First-principles data

Within hybrid DFT (HSE06), monoclinic BeZnCd2SeTe3 (No. 8) is found to have a computed E_gap of 1.7 eV.

Within BEEF-vdW, the rhombohedral MgHf2C(11-20) surface (No. 160) (9.8-Å-thick slab) is found to have a near-Fermi-level density of states (DOS, window half-width ≈ 0.2 eV) of 0.711 states/eV per atom.

Within DFT (r2SCAN), a sheet of WSTe (P63mc) (1 layer) (remark: doubtful) is found to have an EA of 3.0 eV.

Within BEEF-vdW, Mg_Zn in tetragonal SrLa3Zn2 (No. 123) (1 out of 8) (remark: doubtful: it includes the strain energy of another functional's geometry) is found to have a substitution energy of 0.6 eV.

orthorhombic Nb6Mo5Cu (No. 71) was studied in DFT (PBEsol), where its bulk modulus K equals 221 GPa.

Within hybrid DFT (HSE06), orthorhombic V6Cr4MoIn (No. 71) is found to have a near-Fermi-level density of states (DOS, window half-width ≈ 0.4 eV) of 0.549 states/eV per atom and an excess enthalpy over a mechanical mixture of Immm V6Cr5In and Immm V6Mo5In of 20.41 meV/atom.

Within PBEsol+SOC, tetragonal RhCo4 (No. 139) is found to have a near-Fermi-level density of states (DOS, window half-width ≈ 0.2 eV) of 1.324 states/eV per atom, a highest spin moment of any atom of 1.655 μB and a magnitude of the largest atomic orbital magnetic moment of 0.070 μB.

Within hybrid DFT (HSE06), Sc_Sn in perovskite barium stannate (1 out of 8) (remark: doubtful: the moment doesn't fit the electron count, so bands are partly filled on this k-mesh) is found to have a computed max. energy gap near EF of 3.216 eV, a computed E_LUMO − E_HOMO of 0.000 eV, a total magnetization of the cell of 0.500 μB and a highest spin moment of any atom of 0.072 μB. As measured, undoped BaSnO3 (cubic perovskite, Pm-3m) has a band gap of 2.95 eV (single crystal, optical transmission).